Computed values

Task: estimate the GGA-PBEsol result for SrCaAuGa (space group R3m, No. 160).
Answer: volume 31.3 Å³/atom

Task: estimate the GGA-PBEsol result for SrPt2SiAl (space group I-4m2, No. 119).
Answer: formation energy -0.93 eV/atom

Q: What does r²SCAN give for Cd3Hg3Se2TeS3 (space group Cm, No. 8)?
A: The volume is 28.4 Å³/atom.

Task: estimate the HSE result for MgHfAg4 (space group Cmmm, No. 65) (under an applied pressure of 1.5 GPa).
Answer: density of states within about 0.2 eV of the Fermi level 0.328 states/eV per atom

Q: What does SevenNet-0 (machine-learned potential) give for YRu2Ga2C (space group P4/mmm)?
A: The lowest optical phonon at the zone centre (negative if imaginary) is 80.02 cm⁻¹.

Q: What does GFN1-xTB (tight binding) give for anatase TiO2 (space group I41/amd) (-0.8% uniaxial strain along [001]) (remark: without LO-TO splitting)?
A: The highest zone-center phonon frequency is 533 cm-1.
As measured, unstrained TiO2 (anatase, I41/amd) has a highest zone-centre phonon of 639 cm⁻¹ (powder, Raman).

Q: What does HSE give for GeBi4Te7 (space group P-3m1, No. 164) ([1-100]–[0001] shear strain: +1.5%)?
A: The theoretical band gap is 0.95 eV.
In the lab, unstrained GeBi4Te7 (P-3m1) shows a band gap of 0.21 eV (electrical resistivity).

Q: What does r²SCAN give for MgBe5S2Te4 (space group P3m1) (+3% uniaxial strain along [0001], other dimensions held)?
A: The lowest optical phonon at the zone centre (negative if imaginary) is 34.98 cm⁻¹.

Task: estimate the r²SCAN result for Ra3Sr2CaSe3Te3 (space group Cm) (remark: doubtful).
Answer: mean electron effective mass 0.41 m_e

Task: estimate the GGA-PBEsol result for CaRhAl (space group P-62m).
Answer: elastic constant C33 121.4 GPa, elastic constant C44 49.06 GPa, Poisson's ratio (Hill average) 0.332, longitudinal speed of sound in a polycrystal 5.194 km/s, transverse speed of sound in a polycrystal 2.603 km/s and elastic Debye temperature 328.1 K

Task: estimate the GGA-PBEsol result for Na2SrS2 (space group P-3m1, No. 164).
Answer: formation energy -1.51 eV/atom

Task: estimate the HSE result for LaPdNiP2 (space group I-4m2).
Answer: volume 16.3 Å³/atom